{"formula": "Ge3Ga3Sb3Se2S", "sg": "No. 157", "xc": "HSE06+D3(BJ)", "theoretical bandgap energy [eV]": 0.57}
{"formula": "AgNa2YCl6", "sg": "No. 146", "xc": "r2SCAN", "VRH shear modulus G [GPa]": 8.32, "VRH Young's modulus [GPa]": 22.75, "C11 [GPa]": 39.92, "C12 [GPa]": 23.99, "C13 [GPa]": 22.15}
{"formula": "Ca3NBi", "sg": "P63/mmc", "xc": "MACE-MPA-0 (machine-learned potential)", "E_form [eV per atom]": -0.99}
{"formula": "NdInOSe2", "sg": "P4/nmm", "case": "at 1.5 GPa", "xc": "PBEsol", "lattice parameter a [Å]": 3.967, "cell parameter along the c axis [Å]": 13.10, "theoretical density [g/cm^3]": 6.979, "mean nearest-neighbour distance [Å]": 2.484, "shortest O–neighbor distance in the first coordination shell [Å]": 2.302, "maximum first-shell O–neighbour separation r_max [Å]": 2.302}
{"formula": "Ta2NbB4", "sg": "No. 71", "case": "cell parameters taken from Ta2VB4", "xc": "r2SCAN+SOC", "mean density of states in a window of roughly ±0.2 eV centred on EF [states/eV per atom]": 0.247}
{"formula": "Ca2Pd3Si", "sg": "No. 166", "xc": "PBEsol", "remark": "without LO-TO splitting", "highest optical phonon frequency at Γ [cm^-1]": 286}
{"formula": "Ba2FeO2F2", "sg": "No. 139", "xc": "HSE03", "frequency of the lowest Γ-point optical mode (negative values denote imaginary frequencies) [cm^-1]": 88.14}
{"formula": "SrAuIn2Ge", "sg": "No. 107", "case": "uniaxial strain ε = +0.5% along [110]", "xc": "LDA", "V/N [Å³/atom]": 23.4}
{"formula": "LaAlCO", "sg": "No. 166", "xc": "PBEsol", "C13 [GPa]": 100.5, "C33 [GPa]": 224.6, "C44 [GPa]": 95.02, "isotropic Poisson ratio (VRH)": 0.265, "polycrystalline longitudinal sound velocity [km s⁻¹]": 6.729, "shear sound speed (polycrystalline) [km s⁻¹]": 3.808}
{"formula": "AgBS2", "sg": "No. 122", "xc": "r2SCANh", "theoretical bandgap energy [eV]": 2.96}
{"formula": "Cs4InF5", "sg": "No. 79", "xc": "PBEsol", "E_form [eV per atom]": -2.44}
{"formula": "ordered Zr0.5Ti0.5S2", "sg": "No. 74", "xc": "SevenNet-0 (machine-learned potential)", "E_form [eV per atom]": -1.37}
{"formula": "MoW2", "sg": "No. 67", "case": "cell parameters taken from TaW2", "xc": "HSE06", "theoretical bandgap energy [eV]": 0.00}
{"formula": "Co2Fe", "sg": "No. 15", "case": "uniaxial strain ε = +2.4% along [010]", "xc": "SevenNet-0 (machine-learned potential)", "remark": "without LO-TO splitting", "highest optical phonon frequency at Γ [cm^-1]": 246}
{"formula": "Ca3CdO4", "sg": "No. 47", "case": "-1% isotropic strain within the (001) plane", "xc": "r2SCAN", "static relative permittivity": 14.3}
{"formula": "BaCu3O4", "sg": "No. 65", "xc": "r2SCAN", "V/N [Å³/atom]": 14.9, "measured": "volume = 14.80 Å³/atom (diffraction)"}
{"formula": "In2MnZnF6", "sg": "No. 225", "case": "-2% isotropic strain within the (110) plane", "xc": "PBEsol", "V/N [Å³/atom]": 14.1}
{"formula": "ordered Cd0.625Hg0.375S", "sg": "No. 156", "xc": "r2SCAN", "harmonic mean of the directional hole effective masses [mₑ]": 0.307}
{"formula": "SnGe3Si6", "sg": "R3m", "case": "+2.4% biaxial strain in the (0001) plane, other dimensions held", "xc": "HSE06", "theoretical bandgap energy [eV]": 0.63}
{"formula": "PtZn2Cu", "sg": "No. 65", "xc": "PBEsol", "E_form [eV per atom]": -0.33}
{"formula": "MgCd2S3", "sg": "No. 119", "xc": "PET-OMAD-S (machine-learned potential)", "remark": "without LO-TO splitting", "highest optical phonon frequency at Γ [cm^-1]": 344}
{"formula": "BaNiRhP2", "sg": "No. 119", "xc": "MACE-MPA-0 (machine-learned potential)", "remark": "without LO-TO splitting", "highest optical phonon frequency at Γ [cm^-1]": 293}
{"formula": "NbMn4In", "sg": "No. 216", "xc": "MACE-MPA-0 (machine-learned potential)", "frequency of the lowest Γ-point optical mode (negative values denote imaginary frequencies) [cm^-1]": 81.47}
{"formula": "Na2InSbI5Br", "sg": "No. 1", "xc": "LDA", "E_form [eV per atom]": -1.25}